ordered In0.5Ga0.5Se in Pmm2, orthorhombic, two-dimensional crystal, 2 layers by vdW-DF2 -> cleavage energy Ecl 0.2 J m⁻²
copper indium diselenide (CuInSe2) in C2, monoclinic by PET-MAD-S 1.6+D3(BJ) (machine-learned potential) -> volume per atom 23 Å³ per atom [observed: CuInSe2 (I-42d): volume 24.24 Å³/atom (diffraction)]
Al2GaNi4Y(10-10) slab in R-3m, rhombohedral, 4.6 Å film by r2SCAN+rVV10 -> E_surf 1.9 J m⁻²
SnAu2SrS4(100) slab in I222, orthorhombic, 12.9 Å film by DFT (r2SCAN) -> mean nearest-neighbour distance 2.395 Å, distance between the top and bottom atomic planes of the slab 13.35 Å, minimum interatomic distance 2.262 Å